Relaxed structures from a DFT study of interstitial Ta in PbZrO3 (Pbam)

They can include metastable forms and reference structures, such as a clean host or a free molecule. Learned potentials proposed many of the starting structures, and made any amorphous part.

A periodic cell (O48Pb16TaZr16, charge +5), relaxed in DD-RSH-CAM with forces of up to 0.17 eV/Å left:
81
Lattice="-5.9157 0 8.2202 5.9157 0 8.2202 0 11.8259 0" pbc="T T T"
O 0.19 3.053 1.653
O -0.253 9.213 2.04
Zr -1.417 7.452 2.084
Zr 1.485 10.414 2.12
O 0.22 0.506 2.211
O -0.005 6.059 2.227
Ta 1.516 2.016 2.474
O 1.627 3.617 3.675
O -1.465 1.751 4.125
Pb -1.764 4.253 4.079
O -1.64 7.753 4.136
Pb 1.881 7.442 4.219
O 1.225 10.321 4.173
Pb -1.167 10.068 4.264
Pb 1.247 1.15 5.017
O 2.916 5.841 5.668
O -2.98 5.978 5.836
O 0.007 5.827 6.002
Zr 4.347 1.395 6.141
O 3.144 3.09 6.099
O -3.168 0.143 6.233
O 2.773 0.07 6.173
Zr -1.636 1.424 6.158
O 0.266 2.75 6.24
Zr 1.448 4.426 6.241
Zr -1.384 7.257 6.167
O 2.786 8.649 6.205
O -0.194 8.968 6.189
O -0.059 11.805 6.203
O -2.761 3.135 6.321
O -3.107 8.816 6.329
Zr 1.52 10.151 6.255
Pb -4.724 1.321 7.704
Pb -1.739 4.127 8.117
Pb 4.781 10.144 8.133
O -1.249 1.629 8.204
O 4.478 1.639 8.197
O 1.72 4.494 8.19
O -4.11 4.799 8.165
O -1.685 7.382 8.235
O 4.208 7.419 8.228
Pb -4.015 7.773 8.2
Pb 4.252 4.039 8.253
Pb -1.134 10.107 8.307
O 1.257 10.165 8.254
O -4.707 10.421 8.267
Pb 1.133 1.505 8.387
Pb 1.846 7.508 8.436
O -2.922 2.931 9.905
Zr -4.461 4.852 10.127
O -0.052 11.776 10.108
O 0.241 2.818 10.219
O 3.219 3.179 10.185
O 2.749 8.745 10.213
O -3.08 8.973 10.18
O 2.899 0.031 10.26
Zr -1.357 1.42 10.276
Zr 4.256 1.423 10.293
Zr 1.474 4.523 10.268
Zr -1.362 7.317 10.293
O -0.216 9.019 10.253
Zr 1.55 10.364 10.318
O 0.072 5.963 10.364
O -3.186 0.402 10.475
O 2.93 6.026 10.501
O -2.94 6.005 10.657
Pb -1.178 10.03 12.242
O -1.255 1.643 12.316
O 1.695 4.143 12.315
Pb 1.874 7.355 12.297
O -1.597 7.734 12.342
O 1.202 10.224 12.34
Pb 1.185 1.781 12.362
Pb -1.733 4.369 12.53
O -0.103 5.803 14.181
Zr 1.504 10.318 14.344
O 0.24 2.801 14.409
Zr 1.447 4.547 14.381
Zr -1.397 7.315 14.401
O -0.054 0.016 14.525
O -0.183 8.966 14.512

A periodic cell (O48Pb16TaZr16, charge +4, net moment 1 μB), relaxed in DD-RSH-CAM with forces of up to 0.11 eV/Å left:
81
Lattice="-5.9157 0 8.2202 5.9157 0 8.2202 0 11.8259 0" pbc="T T T"
O 0.088 0.163 2.029
O 0.152 2.892 2.037
Zr -1.425 7.35 2.04
Ta 1.434 1.519 2.073
Zr 1.453 4.679 2.063
O -0.019 5.954 2.107
O -0.266 9.082 2.056
Pb -1.797 4.215 3.977
O -1.474 1.691 4.102
O 1.671 4.342 4.122
O -1.653 7.685 4.108
O 1.255 10.145 4.114
Pb -1.143 10.062 4.163
Pb 1.874 7.467 4.274
Pb 1.49 1.596 4.938
O 3.031 5.888 5.961
O 0.104 0.099 6.108
Zr -1.495 1.388 6.108
O 3.119 3.038 6.104
Zr -1.426 7.356 6.137
Zr -4.373 10.296 6.123
O 2.949 11.822 6.099
O -2.998 0.016 6.242
Zr 4.438 1.368 6.187
O 0.147 2.917 6.228
Zr 1.407 4.595 6.18
O -2.829 5.801 6.185
O 0.086 6.042 6.157
O 2.716 8.679 6.181
O -0.254 9.076 6.17
Zr 1.528 10.333 6.17
O -2.86 2.97 6.322
O -3.157 8.706 6.255
Pb -4.423 1.522 7.425
Pb -1.868 4.306 7.973
Pb -4.045 7.58 8.127
Pb 4.812 10.151 8.126
O -1.252 1.606 8.226
O 4.427 1.699 8.225
Pb 4.16 4.045 8.204
O 1.728 4.325 8.224
O -4.204 4.469 8.231
O -1.654 7.508 8.224
O 4.222 7.565 8.223
Pb 1.797 7.669 8.242
O -4.672 10.128 8.223
O 1.266 10.107 8.214
Pb 1.11 1.73 8.294
Pb -1.145 10.075 8.27
O -3.119 8.719 10.216
O -0.052 11.756 10.209
O 2.874 0.015 10.269
O -3.128 0.108 10.284
Zr -1.358 1.406 10.277
Zr 4.216 1.413 10.283
O -3.043 2.79 10.264
O 0.231 2.811 10.272
O 3.175 3.144 10.262
Zr 1.449 4.557 10.256
Zr -1.404 7.298 10.279
O 2.681 8.681 10.264
O -0.228 9.004 10.277
Zr -4.417 10.159 10.285
Zr 1.511 10.382 10.283
O -2.87 5.859 10.399
O 0.122 6.015 10.367
O 2.973 5.935 10.505
Pb 1.804 7.485 12.098
O -1.245 1.594 12.332
Pb 1.181 1.816 12.259
O 1.691 4.192 12.336
O -1.645 7.653 12.341
Pb -1.152 10.042 12.273
O 1.249 10.162 12.329
Pb -1.878 4.348 12.53
O 0.024 5.956 14.323
O 0.184 2.864 14.375
Zr 1.416 4.574 14.378
Zr -1.392 7.349 14.407
O -0.251 9.07 14.409
O 0.071 0.046 14.536

A periodic cell (O48Pb16TaZr16, charge +3), relaxed in DD-RSH-CAM with forces of up to 0.13 eV/Å left:
81
Lattice="-5.9157 0 8.2202 5.9157 0 8.2202 0 11.8259 0" pbc="T T T"
O 0.038 0.166 2.025
O 0.103 2.905 2.036
Zr -1.399 7.363 2.038
Zr 1.472 4.666 2.069
O -0.208 9.023 2.131
Ta 1.361 1.515 2.24
O -0.018 5.935 2.175
Pb -1.799 4.244 3.942
O -1.645 1.694 4.069
O 1.741 4.309 4.116
O -1.666 7.675 4.12
O 1.306 10.197 4.122
Pb -1.089 10.058 4.176
Pb 1.858 7.394 4.293
Pb 1.601 1.567 5.034
O 2.998 5.981 5.844
O 0.132 0.117 6.071
Zr -1.484 1.427 6.067
O 0.098 2.962 6.102
O -2.821 5.783 6.133
O 0.138 6.058 6.1
Zr -1.413 7.333 6.138
Zr -4.348 10.315 6.128
O -3.016 0.044 6.216
Zr 4.364 1.413 6.176
O 3.343 3.333 6.232
Zr 1.426 4.549 6.175
O 2.699 8.616 6.246
O -0.233 9.05 6.173
Zr 1.577 10.28 6.175
O -3.151 8.715 6.264
O 3.229 11.469 6.282
O -2.872 2.969 6.36
Pb -4.442 1.486 7.505
Pb -1.866 4.291 7.955
Pb 4.747 10.381 7.963
O -1.263 1.549 8.201
O 4.396 1.677 8.213
Pb 4.216 4.118 8.212
O -4.193 4.513 8.228
O 1.763 4.621 8.208
O -1.658 7.446 8.212
O 4.191 7.361 8.226
Pb 1.832 7.466 8.243
Pb -4.025 7.605 8.153
O -4.64 10.165 8.211
O 1.212 10.344 8.206
Pb -1.157 10.083 8.267
Pb 1.103 1.265 8.354
O -3.089 8.753 10.147
O 2.78 0.047 10.192
O -3.104 2.784 10.22
O 3.115 3.154 10.207
Zr 1.418 4.508 10.217
O 2.696 8.676 10.244
O -0.22 9.025 10.198
O -0.057 11.812 10.17
O -3.17 0.128 10.311
Zr 4.158 1.422 10.259
Zr -1.409 1.451 10.262
O 0.169 2.839 10.277
Zr -1.393 7.316 10.286
Zr -4.425 10.163 10.259
Zr 1.494 10.313 10.296
O -2.886 5.903 10.405
O 0.136 6.035 10.376
O 2.959 5.939 10.57
Pb 1.842 7.391 12.099
O -1.304 1.574 12.337
Pb 1.159 1.804 12.266
O 1.689 4.181 12.335
O -1.62 7.702 12.33
Pb -1.177 10.087 12.336
O 1.217 10.219 12.332
Pb -1.809 4.422 12.563
O -0.013 5.908 14.286
O 0.219 2.816 14.364
Zr 1.424 4.544 14.369
Zr -1.386 7.358 14.411
O -0.287 9.103 14.407
O 0.036 0.046 14.587

A periodic cell (O48Pb16TaZr16, charge +2, net moment 1 μB), relaxed in DD-RSH-CAM:
81
Lattice="-5.9157 0 8.2202 5.9157 0 8.2202 0 11.8259 0" pbc="T T T"
O 0.041 0.159 1.999
Zr -1.4 7.368 2.032
O 0.028 2.994 2.108
Zr 1.433 4.64 2.056
O 0 5.971 2.147
Ta 1.359 1.515 2.247
O -0.194 9.027 2.165
Pb -1.698 4.134 3.912
O -1.686 1.692 4.082
O 1.75 4.363 4.117
O -1.678 7.661 4.115
O 1.324 10.222 4.129
Pb -1.083 10.043 4.152
Pb 1.833 7.396 4.327
Pb 1.58 1.546 4.971
O 3.002 5.976 5.878
O 0.134 0.124 6.131
Zr -1.506 1.412 6.078
O 0.05 2.998 6.103
O 0.16 6.077 6.096
Zr -1.417 7.319 6.127
O -0.23 9.047 6.119
Zr -4.359 10.329 6.123
Zr 4.312 1.416 6.178
O 3.367 3.348 6.212
Zr 1.423 4.538 6.179
O -2.851 5.828 6.2
O 2.701 8.621 6.2
Zr 1.571 10.301 6.182
O -3.024 0.05 6.254
O -3.143 8.736 6.253
O -2.89 2.964 6.358
O 3.222 11.467 6.365
Pb -4.503 1.519 7.541
Pb -1.866 4.175 8.033
Pb 4.748 10.37 7.959
Pb -4.031 7.633 8.134
O -1.27 1.662 8.208
O 4.411 1.717 8.205
Pb 4.214 4.125 8.224
O -4.24 4.43 8.225
O 1.732 4.486 8.209
O 4.205 7.434 8.222
O -1.594 7.561 8.204
Pb 1.815 7.565 8.243
Pb -1.166 10.019 8.247
O -4.621 10.113 8.212
O 1.242 10.075 8.211
Pb 1.059 1.517 8.372
O -0.002 0.01 10.086
O 2.851 0.005 10.146
Zr 4.184 1.421 10.24
O -3.09 2.778 10.23
O 3.106 3.138 10.224
Zr 1.432 4.521 10.24
O -3.088 8.742 10.167
O -3.078 0.055 10.265
Zr -1.446 1.379 10.286
O 0.169 2.845 10.265
O -2.881 5.876 10.319
Zr -1.414 7.296 10.28
O 2.697 8.685 10.275
O -0.244 9.043 10.278
Zr -4.39 10.184 10.266
Zr 1.502 10.345 10.277
O 0.139 6.043 10.35
O 2.959 5.956 10.514
Pb 1.843 7.403 12.079
O -1.286 1.542 12.334
Pb 1.145 1.825 12.289
O 1.68 4.196 12.335
O -1.618 7.662 12.328
Pb -1.176 10.037 12.288
O 1.226 10.246 12.325
Pb -1.811 4.437 12.565
O 0.221 2.803 14.339
O -0.016 5.9 14.318
Zr 1.445 4.552 14.374
Zr -1.384 7.357 14.412
O -0.264 9.084 14.394
O 0.026 0.045 14.616

A periodic cell (O48Pb16TaZr16, charge +1), relaxed in DD-RSH-CAM with forces of up to 0.13 eV/Å left:
81
Lattice="-5.9157 0 8.2202 5.9157 0 8.2202 0 11.8259 0" pbc="T T T"
Zr 1.433 4.676 1.998
Zr -1.396 7.378 2.028
O 0.142 2.849 2.113
O -0.102 5.88 2.075
O -0.097 8.942 2.086
O 0.108 0.184 2.187
Ta 1.441 1.518 2.523
O -1.702 1.804 4.085
Pb -1.675 4.241 4.068
O 1.649 4.469 4.083
O -1.713 7.527 4.088
O 1.367 10.157 4.109
Pb -1.018 10.217 4.324
Pb 1.701 7.369 4.437
Pb 1.492 1.512 5.288
O 2.995 5.895 5.941
O -0.081 11.706 5.982
Zr 4.364 1.287 6.118
Zr -1.472 1.509 6.099
O 3.255 3.193 6.095
O -0.615 3.606 6.13
Zr 1.297 4.458 6.117
O 0.219 6.174 6.054
Zr -1.416 7.341 6.123
O -0.174 8.997 6.088
Zr -4.291 10.386 6.137
O -2.93 0.042 6.234
O -2.83 5.757 6.203
O 2.679 8.596 6.16
O -3.119 8.723 6.201
Zr 1.666 10.383 6.151
O 3.552 11.189 6.303
O -3.074 2.86 6.411
Pb -4.543 1.576 7.628
Pb -1.796 4.261 7.945
Pb 4.786 10.216 8.027
Pb 4.138 4.068 8.112
O 4.442 1.644 8.171
O -1.175 1.687 8.185
O 1.578 4.251 8.155
O -4.409 4.408 8.208
O -1.623 7.497 8.178
O 4.216 7.533 8.2
Pb -3.983 7.621 8.157
O -4.59 10.195 8.195
O 1.335 10.194 8.169
Pb 1.808 7.599 8.293
Pb -1.08 10.088 8.26
Pb 1.263 1.659 8.452
O 3.095 3.101 10.094
O -2.996 8.83 10.09
O -0.065 11.744 10.1
O 2.888 0.032 10.231
O -2.981 5.976 10.247
O -0.119 8.948 10.155
O -3.139 0.151 10.297
Zr -1.36 1.421 10.267
Zr 4.23 1.453 10.256
O 0.188 2.814 10.318
Zr 1.443 4.547 10.255
O 0.03 5.938 10.303
O 2.857 6.014 10.308
Zr -1.41 7.319 10.286
O 2.737 8.729 10.259
Zr -4.391 10.164 10.266
Zr 1.525 10.38 10.284
O -3.08 2.782 10.352
Pb 1.861 7.526 12.101
O -1.216 1.453 12.31
O 1.708 4.2 12.32
O -1.584 7.644 12.321
O 1.273 10.197 12.322
Pb 1.212 1.808 12.375
Pb -1.164 10.053 12.406
Pb -1.883 4.42 12.57
O 0.136 2.826 14.331
O -0.036 5.901 14.281
Zr 1.406 4.538 14.381
Zr -1.415 7.338 14.391
O -0.245 9.074 14.398
O 0.175 0.1 14.498

A periodic cell (O48Pb16TaZr16, net moment 1 μB), relaxed in DD-RSH-CAM with forces of up to 0.14 eV/Å left:
81
Lattice="-5.9157 0 8.2202 5.9157 0 8.2202 0 11.8259 0" pbc="T T T"
O 0.085 0.135 1.891
O 0.158 2.84 1.899
O -0.106 5.872 2.045
O -0.092 8.916 1.967
Zr 1.419 4.65 2.13
Zr -1.45 7.367 2.103
O -1.536 1.625 4.14
O 1.435 4.353 4.105
O -1.657 7.619 4.125
O 1.41 10.119 4.107
Pb 1.937 7.516 4.183
Pb -1.779 4.23 4.34
Pb -1.137 10.159 4.335
Pb 1.406 1.553 4.658
O -2.993 5.876 5.822
O 0.147 0.041 5.948
O 2.86 2.866 5.873
O 2.942 0.054 6.016
O 3.017 5.793 5.982
O -2.4 11.196 5.96
Zr -1.536 1.271 6.177
Zr 4.453 1.515 6.234
O 0.165 2.767 6.198
Zr 1.387 4.497 6.16
O -0.109 5.812 6.202
Zr -1.417 7.338 6.186
O -3.244 8.567 6.213
O 2.803 8.724 6.218
O -0.199 8.984 6.156
Zr -4.23 10.368 6.195
Zr 1.592 10.365 6.193
O -2.618 3.225 6.273
Pb -4.404 1.492 7.027
Pb 4.894 10.227 8.098
O -1.193 1.377 8.203
O 4.2 1.736 8.226
Pb 1.23 1.755 8.208
O 1.719 4.224 8.207
Pb -1.845 4.296 8.156
O -4.161 4.717 8.202
O -1.769 7.228 8.214
O 4.214 7.38 8.224
O -4.605 10.127 8.197
O 1.271 10.282 8.214
Pb -4.109 7.484 8.261
Pb 4.221 4.173 8.387
Pb 1.835 7.623 8.4
Pb -1.085 10.257 8.441
Ta -4.457 1.509 9.675
O -3.018 2.836 10.097
O 0.162 2.801 10.131
O 2.807 8.774 10.123
O -0.084 8.86 10.094
O -3.142 0.153 10.203
O -3.04 8.784 10.186
Zr -1.348 1.435 10.295
Zr 4.245 1.415 10.32
O 3.096 3.074 10.339
Zr 1.451 4.514 10.292
O -0.031 5.845 10.295
O 2.871 5.956 10.347
Zr -1.378 7.31 10.299
Zr -4.412 10.183 10.304
Zr 1.547 10.331 10.337
O -0.146 11.642 10.256
O 2.902 11.809 10.306
O -3.054 6.014 10.441
Pb 1.341 1.682 12.19
O -1.151 1.604 12.335
O -1.671 7.581 12.341
O 1.534 4.082 12.366
O 1.272 10.252 12.377
Pb 1.775 7.344 12.611
Pb -1.101 10.267 12.633
Pb -1.736 4.311 12.652
O 0.162 6.109 14.23
O -0.592 3.556 14.438
Zr 1.327 4.456 14.441
Zr -1.41 7.331 14.439
O -0.202 8.975 14.409
O -0.203 11.598 14.45

A periodic cell (O48Pb16TaZr16, charge -1), relaxed in DD-RSH-CAM with forces of up to 0.11 eV/Å left:
81
Lattice="-5.9157 0 8.2202 5.9157 0 8.2202 0 11.8259 0" pbc="T T T"
O 0.153 2.835 1.85
O 0.112 0.165 1.9
O -0.115 5.856 2.004
O -0.078 8.895 1.999
Zr 1.428 4.649 2.126
Zr -1.42 7.384 2.131
Zr 1.49 10.197 2.095
O -1.571 1.619 4.134
O 1.354 4.375 4.108
O -1.634 7.481 4.13
O 1.441 10.156 4.095
Pb 1.959 7.516 4.163
Pb -1.697 4.379 4.344
Pb -1.183 10.319 4.439
Pb 1.45 1.507 4.661
O 2.906 2.919 5.867
O -3.009 5.923 5.861
O 0.065 11.817 5.861
O 2.816 0.134 6.048
O 2.998 5.809 5.994
O -2.485 11.283 6.005
O 2.905 8.819 6.144
O -0.179 8.993 6.144
Zr -1.548 1.377 6.204
O 0.235 2.702 6.226
O -2.413 3.395 6.226
Zr 1.41 4.474 6.158
O -0.167 5.75 6.236
Zr -1.405 7.372 6.181
O -3.194 8.618 6.194
Zr 1.573 10.339 6.211
Zr -4.339 10.407 6.207
Zr 4.481 1.459 6.251
Zr -4.499 4.41 6.256
Pb -4.417 1.477 6.999
Pb -1.755 4.455 8.137
Pb 4.812 10.11 8.077
O -1.138 1.277 8.214
Pb 1.277 1.698 8.205
O 4.138 1.723 8.225
O 1.709 4.225 8.205
O -4.113 4.755 8.22
O -1.775 7.185 8.209
O 4.244 7.434 8.22
Pb -4.123 7.537 8.245
O -4.661 10.056 8.201
O 1.236 10.43 8.217
Pb 4.221 4.146 8.372
Pb -1.109 10.379 8.439
Pb 1.817 7.431 8.588
Ta -4.454 1.506 9.597
O -3.142 0.137 10.144
O -3.066 2.79 10.124
O 0.125 2.829 10.123
O -0.06 8.847 10.068
O 2.812 8.775 10.137
O 0.001 5.871 10.224
O 2.831 5.996 10.194
O -3.033 8.793 10.177
Zr -1.343 1.446 10.316
Zr 4.252 1.43 10.325
O 3.114 3.103 10.31
Zr 1.446 4.465 10.307
Zr -1.377 7.323 10.285
Zr 1.539 10.331 10.332
O -0.176 11.629 10.305
O 2.91 11.811 10.308
O -3.06 6.026 10.467
O -1.199 1.594 12.347
Pb 1.403 1.651 12.263
O -1.651 7.531 12.326
O 1.548 4.112 12.362
O 1.263 10.277 12.372
Pb -1.168 10.206 12.577
Pb -1.638 4.274 12.714
Pb 1.713 7.371 12.722
O 0.131 6.025 14.227
O -0.507 3.47 14.446
Zr -1.407 7.301 14.442
O -0.111 8.86 14.368
O -0.458 11.385 14.377

A periodic cell (O48Pb16TaZr16, charge -2, net moment 1 μB), relaxed in DD-RSH-CAM with forces of up to 0.14 eV/Å left:
81
Lattice="-5.9157 0 8.2202 5.9157 0 8.2202 0 11.8259 0" pbc="T T T"
O 0.121 2.854 1.912
O 0.082 0.122 2.005
O -0.101 5.845 2.001
O -0.044 8.841 2.023
Zr 1.435 4.571 2.101
Zr -1.403 7.362 2.134
Zr 1.471 10.277 2.068
Pb 1.921 7.53 3.949
O -1.566 1.698 4.137
O 1.362 4.418 4.111
O -1.617 7.468 4.131
O 1.427 10.145 4.091
Pb -1.704 4.245 4.248
Pb -1.183 10.294 4.432
Pb 1.442 1.501 4.672
O 2.905 2.911 5.851
O -3.027 5.95 5.92
O 0.048 11.821 5.851
O 2.805 0.138 6.032
O 3.03 5.772 6.048
O -2.504 11.309 5.963
Zr 1.407 4.487 6.148
Zr -1.566 1.376 6.199
Zr 4.476 1.456 6.248
O 0.226 2.718 6.221
O -2.429 3.399 6.212
Zr -1.407 7.359 6.17
O -3.179 8.646 6.172
O 2.968 8.883 6.183
O -0.176 8.994 6.152
Zr 1.574 10.324 6.185
Zr -4.343 10.406 6.204
O -0.158 5.759 6.305
Pb -4.428 1.472 7.017
Pb 4.782 10.048 8.033
Pb -1.751 4.475 8.09
O -1.143 1.314 8.207
Pb 1.253 1.705 8.241
O 4.118 1.732 8.225
O 1.71 4.203 8.206
O -4.119 4.75 8.215
O -1.775 7.225 8.214
O 4.266 7.454 8.212
O -4.662 10.024 8.197
O 1.256 10.415 8.213
Pb -4.129 7.524 8.277
Pb 4.198 4.167 8.378
Pb -1.066 10.377 8.475
Pb 1.838 7.423 8.605
Ta -4.418 1.482 9.626
O 0.135 2.832 10.127
O 2.813 8.779 10.141
O -0.073 8.865 10.079
O -3.037 2.87 10.214
O 0.012 5.887 10.22
O 2.838 5.989 10.163
O -3.083 8.753 10.22
O 2.929 0.003 10.332
O -3.057 0.077 10.26
Zr 4.316 1.442 10.295
Zr -1.422 1.455 10.29
O 3.122 3.125 10.325
Zr 1.437 4.453 10.306
Zr -1.373 7.318 10.275
Zr 1.563 10.363 10.336
O -0.128 11.667 10.268
O -3.082 6.042 10.454
Pb 1.354 1.617 12.235
O -1.172 1.586 12.347
O -1.666 7.523 12.315
O 1.566 4.126 12.361
O 1.257 10.309 12.368
Pb -1.173 10.211 12.572
Pb -1.655 4.265 12.711
Pb 1.702 7.36 12.758
O 0.117 6.02 14.201
O -0.097 8.846 14.339
O -0.508 3.465 14.436
Zr -1.436 7.293 14.413
O -0.478 11.372 14.384
Zr 1.413 4.406 14.47

A periodic cell (O48Pb16TaZr16, charge -3, net moment 2 μB), relaxed in DD-RSH-CAM:
81
Lattice="-5.9157 0 8.2202 5.9157 0 8.2202 0 11.8259 0" pbc="T T T"
O -0.066 3.054 1.886
O -0.094 11.743 1.895
O 0.017 8.81 1.952
Zr -1.444 1.482 2.089
Zr 1.422 4.479 2.07
Zr -1.354 7.373 2.08
Zr 1.473 10.387 2.104
O 0.014 5.947 2.161
O -1.904 1.676 4.113
O 1.713 4.25 4.122
Pb 1.835 7.428 4.11
O -1.677 7.702 4.092
O 1.458 10.154 4.141
Pb -1.754 4.339 4.376
Pb -1.177 10.257 4.425
Pb 1.554 1.514 4.712
O -2.978 5.951 5.718
O 2.941 5.967 5.794
O 0.066 0.017 5.936
O 0.075 2.913 6.035
O -0.055 5.911 6.015
O -2.591 11.354 6.05
Zr -1.479 1.408 6.148
O -0.245 9.013 6.102
Zr 4.23 1.442 6.154
Zr 1.389 4.511 6.195
Zr -1.46 7.37 6.195
Zr 4.461 7.371 6.21
O -3.215 8.61 6.196
Zr -4.301 10.263 6.155
Zr 1.573 10.303 6.214
O 3.272 3.34 6.273
O -2.617 3.355 6.277
O 2.69 8.62 6.316
O 3.238 11.424 6.358
Pb -4.407 1.486 7.304
Pb 4.767 10.532 8.04
O -1.507 1.586 8.138
O 4.274 1.576 8.199
O 1.637 4.625 8.2
O -4.164 4.659 8.209
O -1.665 7.326 8.22
O 4.166 7.263 8.228
O -4.517 10.14 8.182
O 1.227 10.172 8.225
Pb -1.739 4.097 8.271
Pb 4.237 4.079 8.281
Pb 1.843 7.571 8.341
Pb -4.201 7.719 8.448
Pb -1.226 10.35 8.544
Pb 1.495 1.533 8.684
O 0.05 2.926 10.042
O 2.917 2.988 9.999
O -0.031 11.816 10.028
O 2.852 0.056 10.124
O -2.906 3.035 10.124
O -3.067 8.778 10.122
Ta -4.49 1.477 10.156
O 2.767 8.752 10.159
O -2.9 11.766 10.165
Zr -1.5 1.473 10.334
Zr 1.423 4.484 10.285
Zr -1.427 7.309 10.27
O -0.23 9.039 10.291
Zr 1.56 10.375 10.286
O 0.019 5.951 10.432
O 2.885 5.961 10.549
O -2.99 6.009 10.553
Pb 1.902 7.341 12.268
O -1.687 7.75 12.339
O 1.269 10.323 12.323
O -1.343 1.589 12.359
Pb 1.575 1.649 12.408
O 1.651 4.061 12.351
Pb -1.145 10.055 12.356
Pb -1.857 4.423 12.553
O -0.026 5.959 14.228
Zr 1.405 4.577 14.436
O -0.254 9.034 14.357
O 0.064 3.006 14.586
O -0.013 11.809 14.641

A periodic cell (O48Pb16TaZr16, charge +5), relaxed in DD-RSH-CAM with forces of up to 0.13 eV/Å left:
81
Lattice="-5.9157 0 8.2202 5.9157 0 8.2202 0 11.8259 0" pbc="T T T"
O 0.268 2.826 1.906
Zr -1.255 1.551 2.021
O -0.2 8.932 2.025
Zr 1.227 4.592 2.115
O -0.224 5.847 2.15
O -0.108 11.686 2.219
Pb -1.063 10.38 3.913
O -1.713 1.662 4.03
Pb 1.71 7.712 4.029
O 1.626 4.275 4.119
O -1.829 7.236 4.11
O 1.33 10.071 4.061
Pb -1.636 4.794 4.428
Pb 1.814 1.574 4.534
O 0.012 11.709 5.762
Zr -1.428 1.253 5.937
O -0.139 5.868 5.982
O 2.875 0.084 6.094
Zr 1.436 4.486 6.143
Zr -1.426 7.515 6.136
O 2.72 8.689 6.072
Zr 1.559 10.36 6.146
O -2.986 0.037 6.18
O -2.975 5.785 6.156
Zr 4.397 7.436 6.184
O -3.2 8.702 6.195
O -0.158 8.992 6.248
Zr -4.351 10.452 6.161
O 0.101 2.771 6.356
O 2.968 2.945 6.42
O 2.842 5.838 6.623
O -2.323 2.84 6.913
O -0.866 1.072 8.221
Pb 2.108 1.327 8.218
O 4.423 1.264 8.217
Pb -4.083 1.915 8.218
Ta -0.644 2.953 8.217
O 0.89 4.24 8.218
O -4.344 4.484 8.218
Pb 4.143 4.484 8.217
Pb -2.2 5.183 8.219
O -1.785 7.395 8.219
Pb 1.788 7.397 8.218
O 4.206 7.621 8.218
Pb -4.296 7.835 8.221
O -4.669 10.181 8.219
Pb -1.045 10.343 8.212
Pb 4.795 10.25 8.239
O 1.283 10.455 8.217
O -2.326 2.84 9.527
O 2.843 5.839 9.811
O 2.97 2.946 10.013
O 0.099 2.774 10.082
O -3.201 8.703 10.242
O -0.16 8.996 10.186
O -2.985 0.036 10.256
O 2.873 0.084 10.34
Zr 1.435 4.485 10.294
O -2.976 5.788 10.28
Zr 4.394 7.431 10.254
Zr -1.427 7.517 10.301
Zr 1.555 10.358 10.29
Zr -4.348 10.453 10.277
O 2.72 8.69 10.358
Zr -1.428 1.253 10.5
O -0.138 5.871 10.453
O 0.017 11.715 10.685
Pb 1.808 1.562 11.905
Pb -1.633 4.796 12.008
O 1.626 4.276 12.317
O -1.829 7.236 12.326
O -1.715 1.667 12.406
Pb 1.708 7.712 12.416
O 1.335 10.069 12.375
Pb -1.063 10.377 12.526
O -0.102 11.692 14.203
Zr 1.227 4.591 14.321
O -0.225 5.847 14.285
Zr -1.252 1.547 14.415
O -0.192 8.93 14.402
O 0.269 2.826 14.53

A periodic cell (O48Pb16TaZr16, charge -3), relaxed in DD-RSH-CAM with forces of up to 0.17 eV/Å left:
81
Lattice="-5.9157 0 8.2202 5.9157 0 8.2202 0 11.8259 0" pbc="T T T"
O -0.125 9.049 1.764
O -0.299 3.27 2.005
O 0.089 6.039 2.005
Zr -1.379 7.351 2.039
O -0.004 11.814 2.771
Pb -1.288 4.194 3.871
O -1.256 1.867 4.102
O 1.173 4.376 4.086
O -1.517 7.482 4.089
Pb 1.857 7.681 4.081
O 1.354 9.981 4.127
Pb 1.153 1.412 4.225
Pb -1.167 10.384 4.196
O 0.092 0.035 5.843
O -2.777 11.645 5.766
O 2.873 2.932 5.988
O -3.15 8.667 6.012
Zr 1.567 4.471 6.068
O 3.035 5.851 6.104
Zr -1.413 7.339 6.119
O 3.036 11.774 6.05
Zr -1.57 1.457 6.16
Zr 4.411 1.456 6.178
O -3.02 2.941 6.211
Zr -4.391 4.556 6.15
O -2.924 5.906 6.164
O 2.763 8.689 6.162
Zr -4.35 10.421 6.178
Zr 1.558 10.374 6.173
O -0.189 9.013 6.29
O -0.012 2.944 6.366
O 0.008 5.912 6.447
Pb -5.301 0.685 8.217
O -1.553 1.357 8.219
Pb 1.466 1.883 8.218
O 3.832 1.932 8.218
Ta -3.372 2.443 8.215
Pb 4.587 4.165 8.219
O -4.418 4.259 8.217
O 1.481 4.256 8.218
Pb -0.881 4.577 8.221
O 4.162 7.425 8.219
O -1.717 7.634 8.218
Pb 1.847 7.601 8.218
Pb -4.096 7.654 8.221
O -3.817 9.913 8.219
Pb -1.297 10.016 8.218
Pb 4.615 10.124 8.217
O 1.433 10.249 8.218
O 0.008 5.912 9.987
O -0.014 2.947 10.069
O -0.188 9.012 10.146
O -3.02 2.94 10.216
Zr -1.569 1.457 10.277
Zr 4.41 1.454 10.258
Zr -4.392 4.557 10.285
O -2.924 5.906 10.267
O 3.035 5.852 10.335
Zr -1.412 7.34 10.318
O 2.764 8.69 10.275
Zr -4.352 10.422 10.259
Zr 1.557 10.373 10.265
O 2.875 2.934 10.449
Zr 1.569 4.472 10.368
O -3.147 8.668 10.423
O 3.034 11.776 10.387
O 0.09 0.036 10.593
O -2.78 11.65 10.672
Pb 1.153 1.41 12.212
Pb -1.168 10.383 12.244
O -1.256 1.871 12.333
O 1.169 4.382 12.348
O -1.518 7.479 12.348
O 1.351 9.981 12.309
Pb 1.858 7.679 12.356
Pb -1.287 4.201 12.568
O -0.004 11.816 13.663
O -0.299 3.271 14.43
O 0.089 6.039 14.433
Zr -1.379 7.35 14.398
O -0.128 9.052 14.671
